When a free-standing 2D crystal of GaS (R3̄m) (1 layer) is calculated with PBE+D3, the ionization potential is 6.03 eV. Measurements on GaS (P63/mmc) find an ionisation energy of 6.5 eV (ultraviolet photoemission in ultrahigh vacuum). We ran LDA on a free-standing 2D crystal of WMo₂S₄Se₂ (Cm) (2 layers) (remark: doubtful) and found that its ionization potential is 5.42 eV.